[r2SCAN meta-GGA] CoPtIrAl3 in P4mm: near-Fermi-level density of states (DOS, window half-width ≈ 0.2 eV) = 0.315 states/eV per atom
[DFT (PBE)] PtTe in P-6m2, using the ZrTe cell parameters: near-Fermi-level density of states (DOS, window half-width ≈ 0.2 eV) = 0.693 states/eV per atom, mean Fermi velocity ⟨vF⟩ = 4.687 10⁵ m/s
[vdW-DF] CaF2-type NiSi2, -2.25% axial strain along [001] at fixed cross-section: near-Fermi-level density of states (DOS, window half-width ≈ 0.2 eV) = 0.304 states/eV per atom, mean Fermi velocity ⟨vF⟩ = 7.117 10⁵ m/s, ΔE vs. the undeformed cell = 3.171 meV atom⁻¹, uniaxial stress σ (positive in tension) = -3.293 GPa
[DFT-LDA] NiAs-type TiS: near-Fermi-level density of states (DOS, window half-width ≈ 0.2 eV) = 0.566 states/eV per atom, mean Fermi velocity ⟨vF⟩ = 2.814 10⁵ m/s
[DFT-LDA] InBNAs in R3m (remark: doubtful): near-Fermi-level density of states (DOS, window half-width ≈ 0.2 eV) = 0.192 states/eV per atom
[DFT (PBE)] Cu2Al3 in P-3m1, (0001) in-plane biaxial strain of +2%: near-Fermi-level density of states (DOS, window half-width ≈ 0.2 eV) = 0.279 states/eV per atom
[DFT (PBEsol)] TaMo3N4 in P-6m2: near-Fermi-level density of states (DOS, window half-width ≈ 0.2 eV) = 0.328 states/eV per atom, G_VRH = 242.0 GPa, Young's modulus (Voigt–Reuss–Hill average) = 597.3 GPa, c11 = 644.2 GPa, c12 = 204.0 GPa, c13 = 222.9 GPa
[DFT-LDA] L12 Ni3Si, +1.6% [111] uniaxial strain (remark: doubtful): near-Fermi-level density of states (DOS, window half-width ≈ 0.2 eV) = 0.444 states/eV per atom
[DFT (PBEsol)] 1T-PdTe2, (0001) plane strained biaxially by +2.4%, remaining dimensions unchanged: near-Fermi-level density of states (DOS, window half-width ≈ 0.2 eV) = 0.479 states/eV per atom, mean Fermi velocity ⟨vF⟩ = 6.295 10⁵ m/s, direction-averaged Drude plasma frequency = 5.351 eV, ħω_p,ab = 5.567 eV, Drude plasma frequency for light polarized along c = 4.889 eV, direction-averaged ρλ = 13.94 10⁻¹⁶ Ω m²; vs lab value: PdTe2 (P-3m1): plasma energy = 4.5 eV (roughly, in the basal plane, at a low temperature, from the optical conductivity's spectral weight, on a single crystal); unstrained PdTe2 (P-3m1): plasma energy = 4.5 eV (in the basal plane, 10 K, infrared reflectivity)
[DFT-LDA] hcp Y in P63/mmc: near-Fermi-level density of states (DOS, window half-width ≈ 0.2 eV) = 1.960 states/eV per atom, mean Fermi velocity ⟨vF⟩ = 2.560 10⁵ m/s
[DFT (PBEsol)] TiAlCu2 in P4mm, on the lattice of TiCoCu2: near-Fermi-level density of states (DOS, window half-width ≈ 0.2 eV) = 0.536 states/eV per atom, mean Fermi velocity ⟨vF⟩ = 3.605 10⁵ m/s, direction-averaged Drude plasma frequency = 4.144 eV, ħω_p,ab = 4.296 eV, Drude plasma frequency for light polarized along c = 3.820 eV, direction-averaged ρλ = 11.55 10⁻¹⁶ Ω m²
[DFT (PBEsol)] Hf2ZrC2N in I4mm: near-Fermi-level density of states (DOS, window half-width ≈ 0.2 eV) = 0.204 states/eV per atom, G_VRH = 199.3 GPa, Young's modulus (Voigt–Reuss–Hill average) = 476.6 GPa, c11 = 514.9 GPa, c12 = 159.2 GPa, c13 = 107.9 GPa
[DFT (PBEsol)] hcp Cd in P63/mmc: near-Fermi-level density of states (DOS, window half-width ≈ 0.2 eV) = 0.222 states/eV per atom, mean Fermi velocity ⟨vF⟩ = 14.18 10⁵ m/s
[DFT (PBEsol)] zinc-blende SnGe, (001) plane strained biaxially by +1.6%, remaining dimensions unchanged: near-Fermi-level density of states (DOS, window half-width ≈ 0.2 eV) = 0.060 states/eV per atom, ΔE vs. the undeformed cell = 4.584 meV atom⁻¹, mean in-plane stress σ∥ (positive = tensile) = 1.640 GPa
[DFT (PBEsol)] half-Heusler MgNiSb: near-Fermi-level density of states (DOS, window half-width ≈ 0.2 eV) = 0.471 states/eV per atom, mean Fermi velocity ⟨vF⟩ = 6.869 10⁵ m/s, G_VRH = 48.28 GPa, Young's modulus (Voigt–Reuss–Hill average) = 123.5 GPa, c11 = 160.1 GPa, c12 = 59.63 GPa
[DFT (PBEsol)] Ti2AlN MAX phase, (0001) in-plane biaxial strain of +2.4%: near-Fermi-level density of states (DOS, window half-width ≈ 0.2 eV) = 0.486 states/eV per atom, ΔE vs. the undeformed cell = 14.72 meV atom⁻¹, mean in-plane stress σ∥ (positive = tensile) = 7.594 GPa
[DFT (PBEsol)] L12 Pt3Sn in Pm-3m: near-Fermi-level density of states (DOS, window half-width ≈ 0.2 eV) = 0.295 states/eV per atom, mean Fermi velocity ⟨vF⟩ = 3.118 10⁵ m/s, direction-averaged Drude plasma frequency = 2.362 eV, direction-averaged ρλ = 30.43 10⁻¹⁶ Ω m²
[r2SCAN meta-GGA] CuAl6 in R-3, using the AgAl6 cell parameters: near-Fermi-level density of states (DOS, window half-width ≈ 0.2 eV) = 0.367 states/eV per atom
[LDA (VWN)] TaNbC2 in P-6m2: near-Fermi-level density of states (DOS, window half-width ≈ 0.2 eV) = 0.809 states/eV per atom, mean Fermi velocity ⟨vF⟩ = 3.592 10⁵ m/s
[DFT (PBEsol)] cubic NbC, at 7.5 GPa: near-Fermi-level density of states (DOS, window half-width ≈ 0.2 eV) = 0.352 states/eV per atom, mean Fermi velocity ⟨vF⟩ = 8.318 10⁵ m/s, direction-averaged Drude plasma frequency = 7.706 eV, direction-averaged ρλ = 6.961 10⁻¹⁶ Ω m²
[DFT-LDA] NbSiC2 in P-4m2: near-Fermi-level density of states (DOS, window half-width ≈ 0.2 eV) = 0.633 states/eV per atom, mean Fermi velocity ⟨vF⟩ = 3.540 10⁵ m/s, direction-averaged Drude plasma frequency = 4.615 eV, ħω_p,ab = 4.980 eV, Drude plasma frequency for light polarized along c = 3.780 eV, direction-averaged ρλ = 10.07 10⁻¹⁶ Ω m²
[DFT-LDA] anti-rutile Ti2N, +2.4% axial strain along [110] at fixed cross-section: near-Fermi-level density of states (DOS, window half-width ≈ 0.2 eV) = 0.486 states/eV per atom, ΔE vs. the undeformed cell = 8.547 meV atom⁻¹, uniaxial stress σ (positive in tension) = 9.911 GPa
[DFT (PBE)] BiIn2 in Fm-3m, on the lattice of AuIn2 (remark: doubtful): near-Fermi-level density of states (DOS, window half-width ≈ 0.2 eV) = 0.556 states/eV per atom
[DFT (PBEsol)] hexagonal ReB2, at 12 GPa: near-Fermi-level density of states (DOS, window half-width ≈ 0.2 eV) = 0.206 states/eV per atom, direction-averaged Drude plasma frequency = 6.320 eV, ħω_p,ab = 4.694 eV, Drude plasma frequency for light polarized along c = 8.704 eV, direction-averaged ρλ = 10.44 10⁻¹⁶ Ω m², basal-plane ρλ = 16.70 10⁻¹⁶ Ω m²
[DFT (PBEsol)] AlB2-type NbB2: near-Fermi-level density of states (DOS, window half-width ≈ 0.2 eV) = 0.334 states/eV per atom, mean Fermi velocity ⟨vF⟩ = 8.278 10⁵ m/s, G_VRH = 223.3 GPa, Young's modulus (Voigt–Reuss–Hill average) = 537.8 GPa, c11 = 626.2 GPa, c12 = 121.7 GPa; vs lab value: Young's modulus = 637 GPa (ε, AlB2 type)
[r2SCAN meta-GGA] Mo in Im-3m, +1.5% shear strain between [110] and [001]: near-Fermi-level density of states (DOS, window half-width ≈ 0.2 eV) = 0.562 states/eV per atom, mean Fermi velocity ⟨vF⟩ = 8.415 10⁵ m/s, direction-averaged Drude plasma frequency = 8.719 eV, direction-averaged ρλ = 6.170 10⁻¹⁶ Ω m², ΔE vs. the undeformed cell = 1.235 meV atom⁻¹, shear stress = 1.572 GPa; vs lab value: Mo (Im-3m): product of resistivity and mean free path = 7.7 10⁻¹⁶ Ω m² (film, 295 K, by Fuchs' model, Fuchs-Sondheimer fit of resistivity against thickness); unstrained Mo (Im-3m): plasma energy = 7.2 eV (295 K, Drude fit)
[r2SCAN+D3(BJ)] L12 Ag3Au: near-Fermi-level density of states (DOS, window half-width ≈ 0.2 eV) = 0.251 states/eV per atom, mean Fermi velocity ⟨vF⟩ = 11.27 10⁵ m/s
[DFT (PBE)] LaIn3 in Pm-3m: near-Fermi-level density of states (DOS, window half-width ≈ 0.2 eV) = 0.509 states/eV per atom
[DFT-LDA] H-phase Ti2AlC, at 5 GPa: near-Fermi-level density of states (DOS, window half-width ≈ 0.2 eV) = 0.328 states/eV per atom
[DFT-LDA] LaZn5 in P6/mmm: near-Fermi-level density of states (DOS, window half-width ≈ 0.2 eV) = 0.396 states/eV per atom
[r2SCAN meta-GGA] Ni3Pb in Pm-3m (remark: doubtful: the average over energy may be far from the value at the Fermi level itself, and can even change the other way): near-Fermi-level density of states (DOS, window half-width ≈ 0.2 eV) = 0.666 states/eV per atom, mean Fermi velocity ⟨vF⟩ = 1.419 10⁵ m/s
[r2SCAN meta-GGA] Pd2CuIn in P-6m2: near-Fermi-level density of states (DOS, window half-width ≈ 0.2 eV) = 0.374 states/eV per atom, mean Fermi velocity ⟨vF⟩ = 6.968 10⁵ m/s, direction-averaged Drude plasma frequency = 5.741 eV, ħω_p,ab = 5.678 eV, Drude plasma frequency for light polarized along c = 5.867 eV, direction-averaged ρλ = 11.42 10⁻¹⁶ Ω m²